First-principles data

MgCdHf2Re4Fe4 (P1) by MACE-MPA-0 (machine-learned potential) → G$_H$ 67.25 GPa, aggregate Young's modulus Y (VRH) 178.1 GPa, frequency of the highest optical mode at Γ in the computed cell 277.8 cm⁻¹, energy of mixing ΔE$_{mix}$ (reference states: MgHfRe$_2$Fe$_2$ and CdHfRe$_2$Fe$_2$, both in space group Pm) -3.006 meV per atom, ν$_H$ 0.324, longitudinal sound speed in the polycrystalline material 4.462 km s⁻¹
ordered Na$_{0.5}$Li$_{0.5}$Ta$_{0.5}$Nb$_{0.5}$O$_3$ (R3, #146) by SevenNet-0 (machine-learned potential) → ΔH$_f$ -2.6 eV/atom
ordered Cd$_{0.5}$Hg$_{0.5}$Se (P3m1, #156), (11-20) surface, 8.8-Å-thick slab by r2SCAN → calculated band gap 1.3 eV
CoSi$_2$, (111)-oriented film, ~12 Å thick, outermost Si replaced by Cu by WC → calculated band gap 0.0 eV
MgZnHgTe$_3$ (Imm2, #44), (100) surface, 4.5-Å-thick slab by PBE → valence band maximum below the vacuum level 5.2 eV
Mo, (001) surface, 11.1-Å-thick slab by PBE → surface formation energy 3.3 J/m2; vs lab value: Mo (Im-3m): mean surface energy = 1.96 J/m² (solid at melting point)
wurtzite CdTe, (10-10) surface, 11.9-Å-thick slab by PBE (remark: doubtful: it includes the strain energy of another functional's geometry) → surface formation energy 0.2 J/m2
ordered PbS$_{0.5}$Se$_{0.5}$ (P4/nmm, #129), (100) surface, 8.6-Å-thick slab by LDA → calculated band gap 0.9 eV; vs lab value: bulk PbS0.5Se0.5 (alloy, Fm-3m): band gap = 0.33 eV (300 K)
YIn2N3 (Immm), (010) surface, 9.6 Å film by rev-vdW-DF2 → valence band maximum below the vacuum level 4.3 eV
CdI2-type TiTe$_2$, neutral Ti vacancy, 27-atom host supercell by vdW-DF-cx → density of states within about 0.4 eV of the Fermi energy 0.510 states/eV per atom
Na3I2Cl (C2/c) by PBE → average electron effective mass 0.31 m_e
orthorhombic LiGaS$_2$, (100) surface, 13.1-Å-thick slab by PBE0@PBE → electron affinity 2.9 eV
rutile HfO$_2$ (P4$_2$/mnm, #136), N atom occupying an O lattice site, substituted fraction x = 1/16 by PBE → substitution energy E$_{sub}$ 5.4 eV
ordered In$_{0.4}$Ga$_{0.6}$As (R3m, #160), (11-20) surface, 4.1-Å-thick slab by r2SCAN (remark: doubtful: it includes the strain energy of another functional's geometry) → surface formation energy 0.5 J/m2
monoclinic As$_2$Se$_3$ (P2$_1$/c, #14), free-standing 2D crystal, 3-layer slab by r2SCAN+D3(BJ) → average nearest-neighbor distance ⟨d$_{NN}$⟩ 2.402 Å, z$_{max}$ − z$_{min}$ of the atomic positions 13.10 Å, average interlayer distance d 5.021 Å
ZnSiTe$_3$ (R3m, #160), free-standing 2D crystal, 3-layer slab by WC (remark: doubtful) → work function Φ 4.7 eV
TiTaSi$_2$ (P-6m2, #187), (11-20) surface, 4.4-Å-thick slab by PBE → density of states within about 0.2 eV of the Fermi energy 0.877 states/eV per atom
InGaAlAs3 (P3m1) by PBE → cell length a 4.162 Å, c 10.22 Å, density 4.724 g cm⁻³, average nearest-neighbor distance ⟨d$_{NN}$⟩ 2.512 Å, smallest interatomic separation 2.468 Å
SbVS$_4$ (P2/m, #10), free-standing 2D crystal, 2-layer slab by LDA (remark: doubtful) → work function Φ 5.7 eV
In2GaAs2Sb (Cm), neutral Ga-on-Sb antisite, 30-atom cell, from the pure elements by PBE (remark: doubtful) → formation energy E$_f$ 1.3 eV
Mg2CdZnO4 (Amm2), (010) surface, 4.0 Å film by MACE-MPA-0 (machine-learned potential) → surface formation energy 2.7 J/m2
tapiolite FeTa$_2$O$_6$, (100) surface, 4.8-Å-thick slab by HSE06 → maximum local spin moment 3.621 Bohr magnetons
Bh-ordered CoPt, (11-20) surface, 9.4-Å-thick slab by PBE → density of states within about 0.2 eV of the Fermi energy 1.243 states/eV per atom, spin polarisation in the vicinity of the Fermi level -73.33 %, maximum local spin moment 2.038 Bohr magnetons
PbSiC$_2$ (P-4m2, #115), neutral antisite Pb on the Si sublattice, 32-atom host supercell by PBE → average displacement of first-nearest-neighbor atoms away from the defect site 0.312 Å, maximum atomic displacement in the host lattice 0.313 Å
LiBiHfTiO$_6$ (R3, #146) by PBE (remark: doubtful: it includes the strain energy of another functional's geometry) → energy of mixing ΔE$_{mix}$ (reference states: LiBiTi$_2$O$_6$ and LiBiHf$_2$O$_6$, both in space group R3) 9.448 meV per atom
ordered W$_{0.25}$Mo$_{0.75}$Se$_{0.5}$Te$_{1.5}$ (P3m1, #156), Br atom occupying a Se lattice site (next to 3 W), substituted fraction x = 1/6 by rev-vdW-DF2 → substitution energy E$_{sub}$ 1.0 eV
orthorhombic Cu2GeSe3 (Imm2), (100) surface, 6.1 Å film by r2SCAN → density of states within about 0.2 eV of the Fermi energy 0.374 states/eV per atom
Na$_2$CdPb (F-43m, #216), (110) surface, 10.6-Å-thick slab by LDA → work function Φ 3.3 eV
ScIn2Cu3O6 (C2/m) by LDA+U → average volume per atom 13 Å3/atom
Hf5CN4 (I4/m) by MACE-MPA-0 (machine-learned potential) → stiffness matrix element C44 147.9 GPa, ν$_H$ 0.265, longitudinal sound speed in the polycrystalline material 6.130 km s⁻¹, speed of sound (shear waves, polycrystal) 3.468 km s⁻¹, θ$_D$^el 505.0 K
SrPtIn$_2$ (Cmcm, #63) by PBE → cell length a 4.536 Å, b lattice parameter 11.09 Å, c 8.017 Å, density 8.437 g cm⁻³, average nearest-neighbor distance ⟨d$_{NN}$⟩ 2.896 Å, smallest interatomic separation 2.819 Å; vs lab value: a = 4.475, b = 10.91, c = 7.876 Å (powder, X-ray diffraction, on the paper's own axes)
Cs$_2$CoNiCl$_6$ (P-3m1, #164), neutral Cs self-interstitial, 30-atom host supercell by r2SCAN → M$_{tot}$ per cell 14 Bohr magnetons, maximum local spin moment 2.505 Bohr magnetons